Computed values

## Mg4Rh7P6 in Im-3m, No. 229
DFT-r2SCAN results
magnetic moment: 0.00 μB/atom

## Sr3PbSe4 in Pm-3m, No. 221, carriers: holes
HSE06 with spin-orbit coupling where it matters, at 300 K results
density-of-states mass of the holes in HSE06: 0.13 mₑ

## Nb2Co3Rh3 in Im-3m, No. 229
DFT-r2SCAN results
formation energy: -0.28 eV/atom

## Hf16Ni31Al16Pb in I-4m2, No. 119
DFT-r2SCAN results
magnetic moment: 0.00 μB/atom

## LaWN3 in Pca21, No. 29
DFT-HSE06 results
formation energy: -1.03 eV/atom

## RbGa3F8 in P2/m
DFT-HSE06 results
calculated band gap: 6.39 eV

## Zr5N6 in C2/m
DFT-r2SCAN results
magnetic moment: 0.00 μB/atom

## TaMo5HTe8 in P31, No. 144, (10-12) surface plane
DFT-r2SCAN results
surface energy: 0.43 J/m2

## HoErB8 in Cmmm, No. 65
r2SCAN+rVV10 results
density: 7.01 g/cm³
energy above competing phases: 0 meV/atom
states at Fermi level: 0.10 per eV per atom

## HfTi3N4 in I4/mmm, No. 139
DFT-r2SCAN results
magnetic moment: 0.00 μB/atom

## SrPb2Cd2S3F4 in C2, No. 5
DFT-r2SCAN results
calculated band gap: 2.50 eV

## Na7Bi2Nb5O21 in R3, No. 146, (0001) surface plane
DFT-r2SCAN results
surface energy: 0.42 J/m2

## B2O3 in I4/mcm, No. 140
DFT-r2SCAN results
shear modulus: 23 GPa
Young's modulus: 54 GPa
measured: B2O3 (amorphous): shear modulus = 6.9 GPa, Young's modulus = 17 GPa

## Pt3In5 in R-3m, No. 166
DFT-r2SCAN results
magnetic moment: 0.00 μB/atom

## Ga3Al4SbAs6 in C2, No. 5
DFT-HSE06 results
calculated band gap: 1.68 eV

## Li6MgTe4 in P42/nmc, No. 137, (201) surface plane
band alignment (HSE06, as a correction to r2SCAN+rVV10) results
limiting barrier from InP by HSE06: -0.46 eV
barrier for holes from InP by HSE06 at the most stable face: -0.46 eV
barrier for electrons from InP by HSE06 at the most stable face: 2.37 eV

## Li5V12O30 in C2/m
DFT-r2SCAN results
density: 3.47 g/cm³
energy above competing phases: 20 meV/atom
cohesive energy: 5.73 eV/atom
states at Fermi level: 0.22 per eV per atom

## SrCaSn2Se2S2 in I4/mmm
DFT-r2SCAN results
density: 4.60 g/cm³
energy above competing phases: 60 meV/atom
cohesive energy: 4.07 eV/atom
states at Fermi level: 0.00 per eV per atom

## CuAs in P63/mmc, No. 194
DFT-r2SCAN results
volume: 15.8 Å³/atom

## Be2GeSiAs4 in I-4, No. 82, (100) surface plane
DFT-r2SCAN results
surface energy: 1.06 J/m2

## LiTiV2F15 in R3c, No. 161, scheme: MBD-FI, parts: layers
HSE06 without dispersion (on r2SCAN+U+rVV10's structures) results
exfoliation energy in HSE06 without a dispersion term: -4.5 meV/Å²

## SrV2O6 in Pnma, No. 62
DFT-r2SCAN results
volume: 12.5 Å³/atom
measured: volume = 12.49 Å³/atom (diffraction)

## Ca2DyTaO6 in P21/c
DFT-HSE06 results
remark: 4f levels left out
calculated band gap: 5.66 eV

## SrAg2GeS4 in Ama2
HSE06+D3 results
volume: 21.2 Å³/atom

## Sc3B5Sb in Cmcm, No. 63
DFT-r2SCAN results
density: 4.50 g/cm³
cohesive energy: 5.85 eV/atom
states at Fermi level: 0.322 per eV per atom

## CsLiCu2Si4O12 in C2/m, No. 12, (001) surface plane
r2SCAN+U results
ionization potential: 3.58 eV

## Pt5Te8 in P-3m1, No. 164, (0001) surface plane, slab: large
the study of adsorption in BEEF-vdW (on RPBE's structures) results
spread of the adsorption energy of OH over BEEF-vdW's ensemble: 0.11 eV
spread of the adsorption energy of OOH over BEEF-vdW's ensemble: 0.24 eV
spread of the adsorption energy of OH less that of OOH over BEEF-vdW's ensemble: 0.16 eV

## YMoN3 in C2/c, No. 15, (22-1) surface plane
DFT-r2SCAN results
surface energy: 1.31 J/m2

## BaSrCa5Bi2SiO6 in Amm2, No. 38
DFT-HSE06 results
calculated band gap: 1.43 eV

## MgAl6GeN8 in P21, No. 4
HSEsol results
formation energy: -1.37 eV/atom

## YCoGa in Pnma, No. 62, (201) surface plane
DFT-r2SCAN results
work function: 3.67 eV

## LiGa2PN4 in I-4, No. 82
DFT-r2SCAN results
magnetic moment: 0.00 μB/atom